First-principles data

tetragonal Y4BiS3 (space group I4/mmm); hybrid DFT (HSE06); B0 83 GPa
orthorhombic Ga3PAs2 (space group Immm); rVV10; electronic DOS in a window of about ±0.2 eV centered on the Fermi energy 0.563 states/eV per atom
tetragonal yttrium disilicide; DFT (LDA); electronic DOS in a window of about ±0.2 eV centered on the Fermi energy 0.396 states/eV per atom
zinc-blende CdSe (space group F-43m), +2.25% uniaxial strain along [111]; hybrid DFT (HSE06); length of lattice vector a 6.168 Å; D_calc 5.421 g cm⁻³; mean nearest-neighbor separation 2.667 Å; minimum first-shell coordination distance d_min of Se 2.667 Å; maximum distance from Se to its first-shell neighbors 2.682 Å; mean ε_trans -0.656 % [experiment: unstrained CdSe (sphalerite, F-43m): density = 5.674 g/cm³; unstrained CdSe (zincblende, F-43m): a = 6.04 Å]
orthorhombic tantalum diselenide (space group Fmm2), (010)-plane biaxial strain: +1%; r²SCAN+D3(BJ); mean atomic volume 22.8 Å3/atom [experiment: unstrained TaSe2 (P63/mmc): volume = 21.58 Å³/atom (diffraction)]
rhombohedral InSc2Al4N7 (space group R3m); DFT (r2SCAN); directionally averaged hole effective mass (harmonic mean) 0.760 m0
ZnAl2O4 spinel (space group Fd-3m), +4.5% shear strain between [001] and [110]; MGGAC; electron band mass 0.38 m0
tetragonal Cs2BaIrO4 (space group I-4m2); hybrid DFT (HSE06) (remark: not the ground state); calculated bandgap 2.31 eV
tetragonal FeCo2Ge (space group P4/mmm); MACE-MPA-0 (machine-learned potential) (remark: without LO-TO splitting); highest-frequency Γ mode without LO–TO splitting 263 cm^-1
tetragonal Co5Pd4 (space group I4/mmm); DFT-PBEsol; mean atomic volume 12.4 Å3/atom
triclinic C16H10HgN4O2 (space group P-1), at p = 4 GPa; r²SCAN+D3(BJ); mean atomic volume 8.8 Å3/atom [experiment: C16H10HgN4O2 (P-1) at ambient pressure: volume = 10.44 Å³/atom (85 K, diffraction)]
tetragonal Cs2AgGeBr5Cl (space group I4mm), in the unit cell of Cs2AgPbBr5Cl; DFT-PBEsol; calculated bandgap 0.00 eV
rhombohedral Ba3PtO4 (space group R-3c); PET-OMat-S (machine-learned potential); lowest zone-center optical phonon frequency (negative if imaginary) -145.7 cm^-1
orthorhombic WMoIr2Co4 (space group Amm2), (001)-plane biaxial strain: +1%; DFT (r2SCAN); net magnetization 0.44 μB per atom
PtBr2 (space group Pa-3), on the lattice of PdBr2; DFT (LDA); calculated bandgap 0.00 eV
Ag2ZnGa2S5 (space group Cm), -1% biaxial strain in the (001) plane; DFT (r2SCAN); electron band mass 0.18 m0